Calculated properties

ScSbS2 (P1)
functional: rev-vdW-DF2
volume: 25 Å3/atom

In2Se2S (Cm)
functional: rev-vdW-DF2
volume: 27 Å3/atom

Ni6Zn2C (Fm-3m, #225)
functional: DFT-LDA
volume: 10 Å3/atom

ordered Hf0.5Zr0.5B (Amm2, #38)
functional: GGA-PBEsol
volume: 13 Å3/atom

aluminium nitride (F-43m, #216), -1.5% axial strain in the [111] direction
functional: SOGGA
volume: 10 Å3/atom
measured: unstrained AlN (P63mc): volume = 10.43 Å³/atom (diffraction)

Mg2RhIn3 (R-3m, #166)
functional: r²SCAN+SOC
volume: 21 Å3/atom

ordered In0.4Al0.6As (I-4m2, #119), under an applied pressure of 1 GPa
functional: HSE
volume: 25 Å3/atom

TiMo2Mn (F-43m, #216)
functional: GGA-PBEsol
volume: 14 Å3/atom